Computed values

Task: estimate the DFT-HSE06 result for Nb2O6Sr (#162).
Answer: calculated band gap 5.30 eV
When Nb2O6Sr (P21/c) is measured, the band gap is 4.18 eV (powder, UV-vis diffuse reflectance absorption edge).

Task: estimate the r2SCAN+rVV10 result for H6N4O13 (#4).
Answer: hole polaron level above the VBM 3.32 eV and energy gain upon hole self-trapping 1.47 eV

Q: What does r2SCAN+rVV10 give for a neutral Cd vacancy in BaCd4Al12S21 (Fmm2) (Cd-rich)?
A: The ΔE_f is -0.19 eV.

Task: estimate the DFT-HSE06 result for PtTi8Ge16O47 (P1).
Answer: volume 12.9 Å³/atom

Q: What does optB88-vdW give for Hg2NbO6V (#1)?
A: The density is 7.25 g/cc and the E_hull (compound itself excluded from the hull) is 40 meV atom⁻¹.

Task: estimate the DFT-r2SCAN result for BaO3Ru (#63).
Answer: volume 13.9 Å³/atom
Experimentally, BaO3Ru (R-3m) has a volume of 13.78 Å³/atom (diffraction).

Task: estimate the DFT-HSE06 result for Ir3Si7 (#229).
Answer: calculated band gap 0.78 eV

Task: estimate the DFT-r2SCAN result for CaN6 (#70).
Answer: shear modulus μ 26 GPa and Young's modulus E 67 GPa